Computed values

Formula & Space group & Case & measured & Functional & Result \\
\hline
Pb$_{2}$SnTiO$_{6}$ & Pmm2 & - & - & PBE & calculated energy band gap 1.9 eV \\
HfPtS$_{4}$ & P$\bar{4}$m2 & - & - & SevenNet-0 (machine-learned potential) & cell volume per atom 19 Å3/atom \\
ScAlO$_{3}$ & R3c & - & ScAlO3 (Pnma): bulk modulus 218 GPa (isothermal equation of state from diffraction to 5.2 GPa) & PBEsol & bulk modulus 189 GPa \\
ordered Cd$_{0.25}$Zn$_{0.75}$S$_{0.5}$Se$_{0.5}$ & P3m1 & - & - & HSE06@PBE & calculated min. direct gap 1.592 eV \\
BaFeRhGe9 & C2/c & - & - & PBE & maximum atom-resolved spin moment 0.590 Bohr magnetons \\
Mn$_{3}$Ga & Pm & - & Mn3Ga (I4/mmm): ordered moment 3 μB (powder, for Mn, neutron diffraction) & r2SCAN & N(E) within ~0.2 eV of E$_{F}$ 0.834 states/eV per atom; maximum atom-resolved spin moment 3.007 Bohr magnetons \\
NiVMoO$_{7}$ & P$\bar{1}$ & - & - & r2SCAN & maximum atom-resolved spin moment 1.800 Bohr magnetons \\
Ag5CuSn2 & Pmm2 & -3% uniaxial strain along [100] & - & PBEsol & cell volume per atom 17 Å3/atom \\